Pb3GeSe4 (space group #166) by PET-MAD-S 1.6 (machine-learned potential) (remark: doubtful: it includes the strain energy of another functional's geometry) → total energy with respect to the Pm-ordered phase -5.619 meV per atom
L12 PtCu3, +1% biaxial strain in the (110) plane by PBEsol (remark: doubtful) → mean magnitude of the group velocity on the Fermi surface 5.012 10⁵ m/s
Ag2CuSn (space group #123) by OFR2 → average volume per atom 17 Å^3/atom
Pd3Si4 (space group #166), +1.2% biaxial strain in the (0001) plane by r2SCAN → density of states N(E) averaged over approximately E_F ± 0.2 eV 0.305 states/eV per atom, strain energy per atom 3.143 meV per atom, avg. in-plane stress (+ = tension) 2.704 GPa
Ta3O8 (space group #51), +1.5% uniaxial strain along [010] by SevenNet-l3i5 (machine-learned potential) → strain energy per atom 4.883 meV per atom, uniaxial tensile stress (negative in compression) 7.429 GPa
Ti3Cu4 (space group I4/mmm) by LDA (VWN) → density of states N(E) averaged over approximately E_F ± 0.2 eV 0.630 states/eV per atom, largest local spin magnetic moment μ_spin 0.063 μ_B [experimental value: ordered moment = 0.17 μB (single crystal, for Ti, 5 K, single-crystal neutron diffraction)]
rhombohedral barium titanate by r2SCAN → ΔE_f -3.4 eV/atom [experimental value: BaTiO3 (P4mm): formation enthalpy = -1647 kJ/mol (298 K)]
ZrTa3Si3Ge (space group Pm) by vdW-DF-cx → computed band gap 0.0 eV
Rh5Co (space group #164) by rVV10 → magnetic moment per atom 0.3 μB per atom
HfZrVS6 (space group #8), spins alternating (110) planes by r2SCAN+D3(BJ) → computed band gap 0.3 eV
Fe2Li6CuAg (space group #8), on the lattice of Fe2Pd6CuAg by r2SCAN → density of states N(E) averaged over approximately E_F ± 0.2 eV 0.458 states/eV per atom, spin polarization P close to the Fermi level -39.81 %, largest local spin magnetic moment μ_spin 2.856 μ_B
Cu3As2O8 (space group #2) by r2SCAN (remark: not the ground state) → average volume per atom 12 Å^3/atom [experimental value: Cu3As2O8 (P21/c): volume = 11.37 Å³/atom (diffraction)]
Ti2Ni4SnGa (space group #123) by r2SCAN → average volume per atom 13 Å^3/atom
MgGa2SnN4 (space group Pmm2), -3.6% uniaxial strain along [010] by HSE06 → a-axis lattice constant 3.276 Å, b lattice parameter 6.355 Å, c lattice constant 4.755 Å, mass density 5.677 g/cm3, mean nearest-neighbor separation 1.957 Å, smallest first-neighbour distance of gallium 1.878 Å
Co3Au3Ag2 (space group #6) by PBEsol → magnetic moment per atom 0.0 μB per atom
Hf2ScN (space group #194), +1.5% biaxial strain in the (10-10) plane by PBEsol → density of states N(E) averaged over approximately E_F ± 0.2 eV 1.077 states/eV per atom, strain energy per atom 6.183 meV per atom, avg. in-plane stress (+ = tension) 3.789 GPa
arsenic dioxide (space group #15) by PBEsol → frequency of the lowest Γ-point optical mode (negative values denote imaginary frequencies) 89.14 cm-1, orientationally averaged electronic relative permittivity ε_r,∞ 5.760, n_∞ (orientational average) 2.400
cobalt disilicide (space group #12), on the lattice of CoGe2 by PBEsol → Debye characteristic temperature from elastic data 467.7 K [experimental value: unstrained CoSi2 (Fm-3m): Debye temperature = 510 K]
MgZn5S6 (space group #21), on the lattice of MgCd5S6 by r2SCANh → computed smallest direct gap 2.598 eV
ZrTi3B2 (space group #2), +0.75% biaxial strain in the (100) plane by r2SCAN+D3(BJ)-ATM → density of states N(E) averaged over approximately E_F ± 0.4 eV 0.694 states/eV per atom, strain energy per atom 1.671 meV per atom, avg. in-plane stress (+ = tension) 2.499 GPa
carbonyl sulfide (space group #160) by r2SCAN+D3(BJ)-ATM → ΔE_f -0.6 eV/atom
Cs2CoSeSF (space group #8), +2% uniaxial strain along [11-20] by r2SCAN+rVV10 → directional harmonic mean hole mass ⟨1/m_h*⟩⁻¹ 2.641 m0, strain energy per atom 2.030 meV per atom, uniaxial tensile stress (negative in compression) 1.409 GPa
Mn2CrGeS6 (space group #146), +4.5% uniaxial strain along [0001], other dimensions held by optB88-vdW → magnetic moment per atom 0.6 μB per atom
C38H52N2O2 (space group #2) by r2SCAN+D3(BJ) → directional harmonic mean hole mass ⟨1/m_h*⟩⁻¹ 2.192 m0
Cr3FeS4 (space group I-42m) by MACE-MPA-0 (machine-learned potential) → ΔE_f -0.4 eV/atom
In3GaBP5 (space group R3m) by PET-OMat-S (machine-learned potential) → G_VRH 30.06 GPa, Young's modulus E in the Hill approximation 78.45 GPa, elastic stiffness constant C11 96.74 GPa, elastic stiffness constant C12 51.53 GPa, elastic stiffness constant C13 40.00 GPa, elastic stiffness constant C33 153.9 GPa
Co2Pt2NiAl5 (space group Amm2) by HSE06 → density of states N(E) averaged over approximately E_F ± 0.2 eV 0.245 states/eV per atom, spin polarization P close to the Fermi level -0.55 %, largest local spin magnetic moment μ_spin 1.357 μ_B
Zr2YSe4 (space group #10) by BLYP → density of states N(E) averaged over approximately E_F ± 0.2 eV 0.568 states/eV per atom
Ir3CuAl4 (space group #139), I4/mmm order with 42% unlike pairs by LDA (remark: doubtful: it includes the strain energy of another functional's geometry) → total energy with respect to the P4/mmm-ordered phase 5.292 meV per atom
Co3Al2 (space group R-3m), -0.8% uniaxial strain along [0001] by EAM (force field) → average volume per atom 14 Å^3/atom
Nb2Mo5 (space group #12), +3% biaxial strain in the (001) plane by PBEsol → density of states N(E) averaged over approximately E_F ± 0.2 eV 0.531 states/eV per atom, strain energy per atom 37.78 meV per atom, avg. in-plane stress (+ = tension) 12.02 GPa
Sr4PBiS (space group #107), at 1 GPa by PBEsol+D3(BJ) → computed band gap 0.5 eV